Computed values

Calculations on Heusler Co2FeSi with HSE06 hybrid DFT yield a spin moment of Co of 1.59 μB and a spin moment of Fe of 3.30 μB. As measured, it has an ordered moment of 1.2 μB (L2_1 full Heusler, for Co, 300 K, XMCD at L2) and an ordered moment of 2.6 μB (L2_1 full Heusler, for Fe, 300 K, XMCD at L2).
With AM05, we obtain for rutile-type CoF2 a spin moment of Co of 2.54 μB. Experiment gives CoF2 (P42/mnm) an ordered moment of 2.57 μB (rutile, powder, for Co, neutron diffraction).
Calculations on B20 CoSi (space group P213) with r²SCAN+D3 yield a spin moment of Co of 0.00 μB.
With PBE+D3, we obtain for double perovskite Ba2CoWO6 a spin moment of Co of 2.50 μB. Experimentally, it has an ordered moment of 2 μB (for Co, at 2 K, by neutron diffraction, on a powder).
With BLYP, we obtain for alpha-CoI2 (space group P-3m1, trigonal) (remark: it relaxed far from the starting structure) a spin moment of Co of 2.36 μB.
With DFT-LDA, we obtain for full-Heusler Co2MnGe a spin moment of Co of 1.04 μB and a spin moment of Mn of 2.83 μB. Measurements on it find an ordered moment of 0.75 μB (for Co, spin moment, neutron scattering) and an ordered moment of 3.6 μB (L21, for Mn).
With BLYP, we obtain for trirutile CoTa2O6 a spin moment of Co of 2.49 μB.
Calculations on L21 Co2TiSn with HSE06+D3 yield a spin moment of Co of 1.48 μB and a spin moment of Ti of 0.49 μB. Measurements on it find an ordered moment of 1.03 μB (for Co, Moment per Co).
With DFT (PBE), we obtain for pyrite CoS2 a spin moment of Co of 0.90 μB. When it is measured, the ordered moment is 0.9 μB (pyrite type, for Co, neutron diffraction and NMR).
With r²SCAN+D3, we obtain for cubic CoO (space group Fm-3m, cubic) (remark: D3 may have made this false) a spin moment of Co of 2.52 μB. Measurements on it find an ordered moment of 3.8 μB (for Co, bulk).
With revPBE+D3, we obtain for LuCoC2 (space group Amm2, orthorhombic) a spin moment of Co of 0.00 μB.
With r²SCAN+rVV10, we obtain for cubic CoSe2 a spin moment of Co of 1.09 μB.
With r²SCAN+D4, we obtain for CoGa2O4 (space group Imma) a spin moment of Co of 2.53 μB.
With r²SCAN0, we obtain for YCo3B2 (space group P6/mmm, hexagonal) a spin moment of Co of 1.64 μB.
Calculations on Na7Co2O6 (space group C2/c, monoclinic) (based on the r2SCAN crystal structure) with PBEsol with its own U and V yield a spin moment of Co of 2.63 μB.
With r²SCANh, we obtain for Co2B (space group I4/mcm) a spin moment of Co of 1.59 μB. As measured, it has an ordered moment of 0.8 μB (tetragonal CuAl2-type, for Co).
Calculations on Heusler Co2TiAl with r²SCANh yield a spin moment of Co of 1.43 μB. In experiments on it, the ordered moment is 0.35 μB (for Co).
With revPBE, we obtain for C15 TaCo2 (space group Fd-3m, cubic) a spin moment of Co of 0.41 μB.
With HSEsol, we obtain for full-Heusler Co2FeGa a spin moment of Co of 1.46 μB and a spin moment of Fe of 3.18 μB.
Calculations on BaCoF4 (space group Cmc21, orthorhombic) with B3LYP yield a spin moment of Co of 2.62 μB. In the lab, it shows an ordered moment of 3.4 μB (for Co, 4.7 K).
Calculations on Co3Sn2S2 (space group R-3m, rhombohedral) with rev-vdW-DF2 yield a spin moment of Co of 0.35 μB. In experiments on it, the ordered moment is 0.32 μB (rhombohedral shandite-type, kagome Co layers, single crystal, for Co, 2 K, bulk magnetization).
Calculations on CoB (space group Pnma) with r²SCAN+D4 yield a spin moment of Co of 0.00 μB.
With revTPSS, we obtain for L21 Co2VGa a spin moment of Co of 0.95 μB and a spin moment of V of 0.18 μB.
With HSE06+D3, we obtain for L12-ordered CoPt3 a spin moment of Co of 2.48 μB and a spin moment of Pt of 0.32 μB. Experimentally, it has an ordered moment of 1.64 μB (L1_2 ordered, for Co, bulk, chemically ordered, polarized neutron scattering) and an ordered moment of 0.26 μB (for Pt, polarized neutron diffraction).